Formula	Space group	Case	Theory	Calculated Eg^dir [eV]	experiment
In3GaSe3S	Pm, monoclinic	2D form, 1 layer	TM	1.913	-
BaCuBiTe3	P21/m	(010) surface, 13.2 Å film	HSE06	1.455	-
zirconium(IV) nitride	R-3m, rhombohedral	-	HISS	2.644	Zr3N4 (cubic Th3P4 type, I-43d): band gap 1.6 eV (direct; spectroscopy combined with theory, soft X-ray spectroscopy)
YSeO3F	P21/c, monoclinic	(001) slab, 10.6 Å film	HSE06	5.479	-
Rb2SbF5	Cmcm	(001) surface, 13.6 Å film	HISS+SOC	6.240	-
AuGaS2	Cc, monoclinic	(010) slab, 16.8 Å film	r2SCAN	1.910	-
wurtzite-derived beryllium silicon nitride	-	(010) slab, 11.5 Å film	rSCAN	4.089	-
BeGeN2	Pna21	(010) surface, 8.9 Å film	HISS+SOC	4.534	bulk BeGeN2 (Pmc21): band gap 4.9 eV (powder, diffuse reflectance)